Computed values

Experiment gives Mg2GeSe4 (Pnma) a band gap of 2.02 eV (orthorhombic, single crystal). HSE06 predicts that olivine-type Mg2GeSe4 has a calculated band gap of 2.5 eV.
In the lab, La3LuSe6 (Pnnm) shows a band gap of 1.26 eV (powder, diffuse reflectance). LC-ωPBE predicts that La3LuSe6 (space group Pnnm, orthorhombic) (geometry optimized at the r²SCAN+rVV10 level) has a calculated band gap of 5.4 eV.
PBEsol-1/2 gives NaLuS2 (space group R-3m) (on the r2SCAN structure) a calculated band gap of 3.8 eV.
HISS gives ilmenite (FeTiO3) (r2SCAN+U relaxed structure) a calculated band gap of 3.6 eV.
PBEsol gives Tb3Fe5O12 (space group Ia-3d) a formation energy of -2.2 eV/atom.
Measurements on AgAlSe2 (I-42d) find a band gap of 2.55 eV. optB88-vdW gives chalcopyrite AgAlSe2 a calculated band gap of 1.1 eV.
As measured, TiPtSn (F-43m) has a volume of 19.48 Å³/atom (diffraction). r2SCAN gives half-Heusler TiPtSn (space group F-43m) a volume of 20 Å³/atom.
Experiment gives Rb2CuVS4 (Fddd) a volume of 26.55 Å³/atom (293 K, diffraction). PBE gives Rb2CuVS4 (space group Fddd) a volume of 28 Å³/atom.
revPBE predicts that chalcopyrite AgFeSe2 has a lattice constant a of 5.984 Å and a lattice constant c of 11.170 Å.
revTPSS predicts that UAl3 (space group Pm-3m) has a spin moment of U of 2.08 μB.
When ZrAg (P4/nmm) is measured, a = 3.47 Å (TiCu type (B11)). revPBE+D3 gives B11 ZrAg (space group P4/nmm, tetragonal) a lattice constant a of 3.426 Å and a lattice constant c of 6.519 Å.
When Cu2CoSnS4 (I-42m) is measured, a = 5.4, c = 10.796 Å (stannite, powder XRD). r2SCAN gives Cu2CoSnS4 (space group I-42m, tetragonal) a lattice constant a of 5.376 Å and a lattice constant c of 10.718 Å.